Computed values

compound, space group, system, method, remark, valence band maximum below the vacuum level [eV], observed
tetragonal zinc tin antimonide (110), I-42d, 8.9 Å thick film, DFT (PBEsol), -, 4.5, -
beta-trisilicon tetranitride (0001), -, 4.4 Å thick film, WC, -, 5.8, -
rhombohedral ordered AlAs0.2Sb0.8 (11-20), R3m, 8.6 Å thick film, DFT (PBEsol), -, 5.0, -
Y2TeO6, R-3, "(10-11) surface, 19.5 Å film", HSE06@PBE, -, 7.3, -
rhombohedral dicesium oxide (11-20), R-3m, 10.7 Å thick film, DFT (PBE), -, 2.1, -
cubic dimagnesium stannide (111), -, 7.8 Å thick film, DFT (PBEsol), -, 3.6, -
monoclinic ordered SnS0.5Se0.5, P2_1/m, "two-dimensional structure, layer count 1", HSE03, -, 4.6, -
germanium(II) telluride, -, "(10-10) slab, ~7 Å thick, outermost Te replaced by S", DFT (PBE), -, 4.9, -
trigonal BeZn2S3 (11-20), P3m1, 5.5 Å thick film, HSE06@PBE, -, 7.0, -
β-dilithium sulfate (001), P2_1/c, 8.0 Å thick film, DFT (PBE), -, 7.0, -
orthorhombic Al2BN3 (100), Cmc2_1, 8.9 Å thick film, r2SCAN+D4, -, 5.0, -
AlGaSeS, -, two-dimensional structure, hybrid DFT (HSE06), doubtful, 6.0, -
silicon monophosphide, -, two-dimensional structure, LAK, -, 6.2, -
monoclinic BiInSb2Te6, Cm, "two-dimensional structure, layer count 1", PBE+D3(BJ), doubtful, 5.1, -
anatase-type zirconium(IV) oxide (110), I4_1/amd, 5.7 Å thick film, DFT (PBEsol), -, 6.7, -
wurtzite indium monoarsenide (11-20), -, 6.4 Å thick film, DFT (r2SCAN), -, 5.4, InAs (F-43m): ionisation energy 5.3 eV (photoemission threshold)
Al4InGaSe6, -, two-dimensional structure, DFT (PBEsol), doubtful, 5.9, -
ordered Sb2Te0.5S2.5, -, two-dimensional structure, HSE06+D3(BJ), doubtful, 5.3, -
tetragonal CaSnF2I2, P4mm, "two-dimensional structure, layer count 1", rev-vdW-DF2, doubtful, 6.0, -
rhombohedral Bi, R-3m, "(11-20) surface, 6.8 Å film", DFT (LDA), -, 4.5, -
ScHO2, Cmc21, "sheet, 2 layers", r2SCAN+D3(BJ), -, 5.6, -
InGaSe2, Pm, "sheet, 1 layer", DFT (LDA), -, 5.9, -
monoclinic Hf2TiS6, C2/m, "two-dimensional structure, 2 layers thick", DFT (LDA), -, 6.3, -
tetragonal silver aluminum ditelluride (110), I-42d, 11.0 Å thick film, DFT (LDA), -, 5.5, -
gallium monoarsenide, -, "(10-10) slab, ~10 Å thick, outermost As replaced by N", HSE06@PBE, -, 5.2, -
Janus SnSSe, P3m1, "two-dimensional structure, 2 layers thick", DFT (LDA), doubtful, 6.6, -
trigonal lutetium(III) fluoride (10-10), P-3m1, 10.1 Å thick film, DFT (PBEsol), -, 8.6, -
α-germanium(II) sulfide, -, "two-dimensional structure, 2 layers thick", HSE06@PBE, -, 5.2, "GeS (orthorhombic (GeS-type, Pnma)): ionisation energy 5.7 eV (photoemission)"
tetragonal Cs2CdF4 (001), I4/mmm, 22.3 Å thick film, vdW-DF-cx, -, 5.6, -
YAl2N3, Cmc21, "(110) surface, 10.0 Å film", DFT (LDA), -, 4.0, -
moganite (SiO2), C2/c, "(001) surface, 10.3 Å film", DFT (LDA), -, 7.3, SiO2 (amorphous): ionisation energy 9.4 eV
monoclinic ordered Si0.5Ge0.5 (001), C2/c, "hydrogen-terminated film, 11.1 Å thick", DFT (PBEsol), -, 4.8, -